| compound | space group | case | theory | remark | result | observed |
|---|---|---|---|---|---|---|
| Co4P6N12O | I-43m | - | HSE06 | not the ground state | largest local spin magnetic moment μ_spin 2.675 μB | - |
| SrLaAgSTe2 | Cmcm | - | PBEsol | - | computed Eg 0.86 eV | - |
| C10H8I2F2N2Pt | P-1 | at 0.5 GPa | PET-MAD-S 1.6+D3(BJ) (machine-learned potential) | - | volume per atom 12.9 Å³ per atom | - |
| Ti5Co4Al | P4/mmm | - | LDA | doubtful: it relaxed to a cell whose proportions differ from the given one's by over 8% | formation enthalpy -0.43 eV per atom | - |
| LaNi2S4 | I41/a | spins ferromagnetic | HSE06 | - | formation enthalpy -1.09 eV per atom | - |
| alpha-BiFeO3 | - | - | PBEsol+U | - | largest local spin magnetic moment μ_spin 4.148 μB | ordered moment 4.11 μB (rhombohedrally distorted perovskite, single crystal, for Fe) |
| MnPtCu2 | P4/mmm | P = 5 GPa | vdW-DF | - | volume per atom 13.7 Å³ per atom | - |
| Ag4SiGeS6 | Cm | at 4 GPa | PBEsol | - | hole effective mass mh* harmonically averaged over directions 0.869 m0 | - |
| Ta3Mn8Mg | P3m1 | - | MACE-MPA-0 (machine-learned potential) | without LO-TO splitting | top zone-centre optical mode 285 cm⁻¹ | - |
| PbGe5 | P21/m | - | TM | - | D(E) averaged from about 0.4 eV below to about 0.4 eV above EF 0.102 states/eV per atom | - |
| NbMoAl6 | P4/mmm | - | PBEsol | - | volume per atom 15.2 Å³ per atom | - |
| CsAcS2 | P63/mmc | - | HSE06 | - | bulk elastic modulus 35 GPa | - |
| Co5PdPt2 | R3m | - | EAM (force field) | - | C44 59.93 GPa; Poisson's ratio (Hill) 0.363; longitudinal acoustic velocity (polycrystalline average) 4.714 km/s; aggregate shear-wave velocity VS 2.188 km/s; Debye temperature from elastic constants 313.8 K | - |
| V2Ir3Hg | P4/mmm | - | PBEsol | - | D(E) averaged from about 0.2 eV below to about 0.2 eV above EF 0.927 states/eV per atom | - |
| TaNb2W4Mo | R-3m | - | LDA | - | D(E) averaged from about 0.2 eV below to about 0.2 eV above EF 0.498 states/eV per atom | - |
| UNI | - | sheet | PBEsol | doubtful | WF 3.98 eV | - |
| HfV2C2 | R-3m | - | MACE-MPA-0 (machine-learned potential) | - | lowest q = 0 optical phonon frequency ν_opt (minus sign if imaginary) 150.2 cm⁻¹ | - |
| TaCo6Al5 | Cmmm | - | r2SCAN | - | unit-cell edge length a 4.074 angstrom; unit-cell parameter b 12.20 angstrom; unit cell dimension c 5.754 angstrom; density 7.773 g/cm³; average nearest-neighbor distance 2.474 angstrom | - |
| Zn2GeTe4 | I-42m | - | HSE06 | - | computed Eg 1.23 eV | - |
| RuZn7 | Fm-3m | uniaxially strained by +2% along [001] | HSE06 | - | computed Eg 0.00 eV | - |
| CoRuNi16 | C2/m | lattice fixed to that of CoRuCu16 | PBEsol | - | magnetic moment 0.74 Bohr magnetons per atom | - |
| RhAl5Ir3 | Imm2 | on the lattice of RhCo5Ir3 | PBEsol | - | D(E) averaged from about 0.2 eV below to about 0.2 eV above EF 0.370 states/eV per atom | - |
| Pd4In3 | R-3 | - | PBEsol | - | D(E) averaged from about 0.4 eV below to about 0.4 eV above EF 0.368 states/eV per atom | - |
| rhombohedral Lu6MoO12 | R-3 | - | r2SCAN | - | C33 292.5 GPa; C44 82.48 GPa; Poisson's ratio (Hill) 0.307; longitudinal acoustic velocity (polycrystalline average) 5.332 km/s; aggregate shear-wave velocity VS 2.811 km/s; Debye temperature from elastic constants 400.7 K | - |